Na2HgO2 [I4/mmm, no. 139] by DFT-PBE => frequency of the lowest Γ-point optical mode (negative values denote imaginary frequencies) 106.1 cm⁻¹, average high-frequency dielectric constant 3.612, mean long-wavelength refractive index 1.901
CoNi3Si4 [Pm, no. 6], -1.5% biaxial strain in the (010) plane by CHGNet 0.3.0 (machine-learned potential) (remark: doubtful: it relaxed to a cell whose proportions differ from the given one's by over 8%) => energy relative to the unstrained structure 1.931 meV per atom, average in-plane stress (σxx + σyy)/2 (tensile > 0) -1.754 GPa
RuPb2TaO6 [Fm-3m, no. 225] by PET-OMat-S (machine-learned potential) => frequency of the lowest Γ-point optical mode (negative values denote imaginary frequencies) -97.67 cm⁻¹
ZrTi2VSi4 [Pmm2, no. 25], at 8 GPa by DFT-PBEsol => lattice parameter a 3.546 Å, cell length b 7.249 Å, lattice constant c 4.413 Å, volumetric mass density 5.127 g/cm^3, average distance from each atom to its closest neighbor 2.527 Å, smallest first-neighbour distance of zirconium 2.659 Å
GeSn5N8 [Pm, no. 6] by SevenNet-0 (machine-learned potential) => frequency of the lowest Γ-point optical mode (negative values denote imaginary frequencies) 55.17 cm⁻¹
Ba2LaMn4O8 [Cmmm, no. 65] by PBE+U => atomic volume 16 Å³/atom
CsGeI2Br [Pmmm, no. 47], +2% biaxial strain in the (001) plane by GW (G₀W₀@PBE) => theoretical energy band gap 2.3 eV
BaCaZr2O6 [Cmcm] by DFT-r2SCAN => theoretical energy band gap 4.0 eV
RuCo2Ni2Si10 [R-3m], +2% biaxial strain in the (0001) plane by GFN1-xTB (tight binding) => energy relative to the unstrained structure 6.502 meV per atom, average in-plane stress (σxx + σyy)/2 (tensile > 0) 3.347 GPa
TiBiFe2O6 [R3], -1.5% uniaxial strain along [11-20] by DFT-PBE (remark: doubtful: the cells may differ in a second way, such as a distortion that only some of them made, so their differences needn't come from the stated change) => mean transverse strain ε_trans 0.738 %
L21 MnFe2Si, +1% uniaxial strain along [111] by PET-OMat-S (machine-learned potential) => energy relative to the unstrained structure 1.285 meV per atom, applied uniaxial stress (σ > 0 for tension) 3.865 GPa
AuBiCl4 [Cmmm, no. 65] by r²SCAN+D3(BJ) (remark: doubtful: it includes the strain energy of another functional's geometry) => E_f -0.8 eV atom⁻¹
Mo2S3Se [P21/m, no. 11] by DFT-HSE06 => theoretical energy band gap 1.3 eV; vs measured: Mo2S3Se (alloy, P63/mmc): optical gap 1.79 eV (1 layer, photoluminescence)
Cd3Zn2Se5 [R3m], +1.5% biaxial strain in the (11-20) plane by DFT-PBEsol => average electron effective mass 0.06 m0
ReSeTe, two-dimensional (2D) nanosheet by DFT-r2SCAN => mean density of states in a window of roughly ±0.2 eV centred on EF 0.762 states/eV per atom
Ti4Cu5Ni [P4/mmm] by MACE-MPA-0 (machine-learned potential) => atomic volume 14 Å³/atom
NaLaTi2O6 [P4/mmm, no. 123], +1.6% uniaxial strain along [110] by DFT-PBEsol => energy relative to the unstrained structure 2.199 meV per atom, applied uniaxial stress (σ > 0 for tension) 4.029 GPa
MgCd2Te3 [P63mc] by DFT-PBE => elastic stiffness constant C33 60.13 GPa, elastic stiffness constant C44 10.63 GPa, Hill-averaged Poisson ratio 0.339, vL (polycrystal) 3.240 km/s, shear sound speed (polycrystalline) 1.600 km/s, ΘD (elastic) 162.4 K
YIn2AlO6 [R3], on the lattice of ScIn2AlO6 by DFT-PBEsol => average electron effective mass 0.32 m0
rock salt InSe [Fm-3m, no. 225] by optB88-vdW => theoretical energy band gap 0.0 eV; vs measured: InSe (ε and β): band gap 1.25 eV (298 K, direct, approximate)
CoRuNi2 [C2/m, no. 12] by DFT-r2SCAN => mean density of states in a window of roughly ±0.2 eV centred on EF 1.100 states/eV per atom, average Fermi velocity 2.983 10⁵ m/s, spin polarisation near the Fermi level -39.38 %, largest local magnetic moment (spin contribution) 1.928 μ_B
hexagonal K3Sb by DFT-PBEsol => compression modulus 13 GPa
CaPb2 [P63/mmc, no. 194], -3% biaxial strain in the (0001) plane by DFT-r2SCAN => lattice parameter a 5.305 Å, lattice constant c 8.074 Å, volumetric mass density 7.669 g/cm^3, average distance from each atom to its closest neighbor 3.263 Å, smallest first-neighbour distance of calcium 3.471 Å, distance from calcium to the furthest atom in its first coordination sphere 4.037 Å
Ti3Ta3Al2C4 [P-3m1] by DFT-PBE (remark: doubtful: it includes the strain energy of another functional's geometry) => E_f -0.8 eV atom⁻¹
Cd2I3Cl [R-3m, no. 166], +1.6% biaxial strain in the (0001) plane, other dimensions held by PBE+D3(BJ) => average distance from each atom to its closest neighbor 2.895 Å, smallest first-neighbour distance of iodine 2.985 Å, distance from iodine to the furthest atom in its first coordination sphere 2.991 Å
SnGe3Se4 [Pm, no. 6] by SevenNet-0 (machine-learned potential) (remark: doubtful: it includes the strain energy of another functional's geometry) => E_f -0.3 eV atom⁻¹
Lu2YAlO6 [I4/m, no. 87] by DFT-PBEsol => atomic volume 12 Å³/atom
Pd8Ge3Si [Pmm2], at 8 GPa by DFT (LDA) => atomic volume 14 Å³/atom
MoSSe, two-dimensional (2D) nanosheet, -1% biaxial strain in its plane by DFT-PBEsol => average distance from each atom to its closest neighbor 2.424 Å, distance between the outermost atomic planes 3.532 Å, smallest first-neighbour distance of sulfur 2.374 Å, distance from sulfur to the furthest atom in its first coordination sphere 2.387 Å
MnCo7 [P4/mmm, no. 123], +3% biaxial strain in the (001) plane by MEAM (force field) => energy relative to the unstrained structure 7.111 meV per atom, average in-plane stress (σxx + σyy)/2 (tensile > 0) 3.707 GPa
PdPb2 [I4/mcm, no. 140] by DFT-r2SCAN => mean density of states in a window of roughly ±0.2 eV centred on EF 0.465 states/eV per atom
Ga3Li [Pm-3m, no. 221] by PW91 (remark: doubtful) => mean density of states in a window of roughly ±0.2 eV centred on EF 0.406 states/eV per atom, average Fermi velocity 10.64 10⁵ m/s